Calculated properties

When C22H12S2 (P21) at ambient pressure is measured, the volume is 10.66 Å³/atom (293 K, diffraction). With r2SCAN+D3(BJ), we obtain for C22H12S2 (P2_1, monoclinic) (pressure: 6 GPa) a mean atomic volume of 8.2 Å³ per atom.
Calculations on C9H9NO2 (P-1, triclinic) (ε_biax = +2.4% in the (001) plane, all other strains zero) with r2SCAN+D3(BJ)-ATM yield a calculated Eg^dir of 3.244 eV.
Calculations on CoRuNb (P6_3/mmc, hexagonal) with DFT-PBEsol yield a calculated bandgap of 0.00 eV.
Calculations on IrNi3Co6Al2 (P3m1) with AM05 yield a net magnetic moment μ of 0.82 μB/atom.
Calculations on BiZnCsBr6 (P-31c, trigonal) with DFT-HSE06 yield a theoretical density of 4.046 g/cm³, a mean nearest-neighbour (NN) spacing of 2.785 angstrom, a length of lattice vector a of 7.173 angstrom, a unit cell dimension c of 16.33 angstrom and a mean bond length between the Zn site and its 6 nearest neighbours of 2.647 angstrom.
With DFT-PBEsol, we obtain for CuTi3 (Pm-3m, cubic) a ΔHf of 0.01 eV atom⁻¹.
With HISS, we obtain for Au4Ba3Sr (P3m1, trigonal) a calculated bandgap of 0.00 eV.
Calculations on CS14 (R-3m) (at 2 GPa) with HSE06+BSE yield a binding energy E_bind of the lowest momentum-direct exciton of 1.008 eV and a lowest dipole-allowed exciton energy of 2.714 eV.
Calculations on Ru2SrS6 (P-31m, trigonal) with SOGGA11 yield an elastic constant C44 of 59.88 GPa, a νH of 0.279, a longitudinal wave velocity of the polycrystalline aggregate of 5.709 km/s, an aggregate shear-wave velocity VS of 3.163 km/s and a Debye temperature ΘD from the average sound velocity of 396.1 K.
With HSE06+D3, we obtain for IF3 (P-1, triclinic) a mean atomic volume of 18.4 Å³ per atom.
With TPSS, we obtain for Bi2AsSeCl (I-4m2, tetragonal) a calculated bandgap of 0.00 eV.
Calculations on TiVCN (R3m, rhombohedral) (using the VHfCN cell parameters) with DFT-r2SCAN yield a near-Fermi-level density of states (DOS, window half-width ≈ 0.2 eV) of 0.506 states/eV per atom and an average Fermi velocity of 3.725 10⁵ m/s.